{"compound": "SnSi₅", "space_group": "Imm2", "method": "DFT (PBE)", "hole mass (harmonic mean over directions) [m_e]": 0.180}
{"compound": "hexagonal diamond Si", "method": "DFT (PBE)", "remark": "without LO-TO splitting", "highest zone-center phonon frequency [cm-1]": 498, "experimental value": "highest zone-centre phonon 516 cm⁻¹ (4-layer polytype, powder, Raman at room temperature)"}
{"compound": "Si2GeSn", "space_group": "P-4m2", "system": "+1.6% uniaxial strain along [110]", "method": "DFT (PBE)", "remark": "doubtful: the gap is so narrow that the bands may be crossed or inverted", "theoretical band gap [eV]": 0.03}
{"compound": "ordered Bi₂Se₀.₅S₀.₅", "space_group": "P3̄m1", "method": "MACE-MPA-0 (machine-learned potential)", "remark": "doubtful: it includes the strain energy of another functional's geometry", "formation energy [eV/atom]": -0.18}
{"compound": "MoSeTe", "space_group": "P-6m2", "method": "DFT (LDA)", "remark": "doubtful", "mean electron effective mass [m_e]": 0.46}
{"compound": "ordered In₀.₈Ga₀.₂P₀.₈As₀.₂", "space_group": "Imm2", "method": "DFT (LDA)", "formation energy [eV/atom]": -0.24}
{"compound": "LiBiSCl2", "space_group": "Cmcm", "method": "DFT (LDA)", "remark": "doubtful: it includes the strain energy of another functional's geometry", "formation energy [eV/atom]": -1.25}
{"compound": "zinc-blende ScN", "space_group": "F-43m", "method": "DFT (PBE)", "remark": "doubtful", "hole mass (harmonic mean over directions) [m_e]": 1.759}
{"compound": "Mo", "space_group": "Im3̄m", "method": "SCAN", "volume [Å³/atom]": 15.6, "experimental value": "volume 15.57 Å³/atom (diffraction)"}
{"compound": "Mo₂CSi", "space_group": "R3̄m", "method": "PET-OMat-S (machine-learned potential)", "remark": "without LO-TO splitting", "highest zone-center phonon frequency [cm-1]": 612}
{"compound": "BiRuFe₂O₆", "space_group": "R3", "method": "PET-OMat-S (machine-learned potential)", "remark": "not the ground state", "lowest optical phonon at the zone centre (negative if imaginary) [cm⁻¹]": 105.7}
{"compound": "ordered PbS₀.₅Se₀.₅", "space_group": "P4/nmm", "method": "rev-vdW-DF2", "density [g/cm³]": 7.805, "mean distance to the nearest neighbour [Å]": 2.985, "lattice constant a [Å]": 4.294, "lattice constant c [Å]": 12.13, "mean distance from the Pb site to its 3 nearest neighbours [Å]": 3.015}
{"compound": "ordered HgS₀.₅Se₀.₂₅Te₀.₂₅", "space_group": "P3m1", "method": "Stillinger-Weber (force field)", "bulk modulus [GPa]": 55}
{"compound": "B2 TiRu", "method": "vdW-DF-cx", "theoretical band gap [eV]": 0.00, "experimental value": "band gap 0 eV (B2, a metal, no gap)"}
{"compound": "InAl₄BN₆", "space_group": "P3m1", "method": "HSE06@PBE", "theoretical smallest direct gap [eV]": 2.284}
{"compound": "A7 Sb", "method": "DFT (r2SCAN)", "volume [Å³/atom]": 31.3, "experimental value": "volume 30.14 Å³/atom (diffraction)"}
{"compound": "ordered PbS₀.₄Se₀.₄Te₀.₂", "space_group": "I4̄m2", "method": "DFT (r2SCAN)", "density [g/cm³]": 6.573, "mean distance to the nearest neighbour [Å]": 2.918, "lattice constant a [Å]": 5.370, "lattice constant c [Å]": 24.28, "mean distance from the Pb site to its 4 nearest neighbours [Å]": 2.955}
{"compound": "MnVO₄", "space_group": "Cmcm", "system": "-3% uniaxial strain along [100]", "method": "MACE-MPA-0 (machine-learned potential)", "remark": "doubtful: it relaxed to a cell whose proportions differ from the given one's by over 8%", "energy relative to the unstrained cell [meV/atom]": 4.523, "uniaxial stress, positive in tension [GPa]": -3.645}
{"compound": "W₂CoPt", "space_group": "Pmm2", "system": "at 2 GPa", "method": "DFT (LDA)", "volume [Å³/atom]": 13.7}
{"compound": "ordered LiTa₀.₅Nb₀.₅O₃", "space_group": "R3̄", "system": "+1% biaxial strain in the (10-10) plane", "method": "DFT (PBE)", "energy relative to the unstrained cell [meV/atom]": 1.874, "mean in-plane stress, positive in tension [GPa]": 3.087}
{"compound": "LiAg₂O₆", "space_group": "P321", "system": "on the lattice of LiAg2F6", "method": "DFT (PBEsol)", "mean distance to the nearest neighbour [Å]": 2.018, "mean distance from the O site to its first shell of neighbours [Å]": 2.041}
{"compound": "LiFeC₂O₆", "space_group": "R32", "system": "-1.5% uniaxial strain along [0001]", "method": "DFT (PBE)", "lattice constant a [Å]": 4.640, "lattice constant c [Å]": 16.00, "density [g/cm³]": 3.054, "mean distance to the nearest neighbour [Å]": 1.467, "shortest distance from C to its first shell of neighbours [Å]": 1.296, "longest distance from C to its first shell of neighbours [Å]": 1.296}
{"compound": "TcN", "space_group": "F4̄3m", "method": "AM05", "density of states within about 0.2 eV of the Fermi level [states/eV per atom]": 0.637, "mean Fermi velocity [10⁵ m/s]": 2.477}
{"compound": "ordered Sn₀.₅Ge₀.₅Se₀.₅Te₀.₅", "space_group": "Pmn2₁", "system": "+2% uniaxial strain along [001]", "method": "rev-vdW-DF2", "lattice constant a [Å]": 4.169, "lattice constant b [Å]": 11.76, "lattice constant c [Å]": 4.561, "density [g/cm³]": 5.909, "mean distance to the nearest neighbour [Å]": 2.768, "shortest distance from Sn to its first shell of neighbours [Å]": 2.764}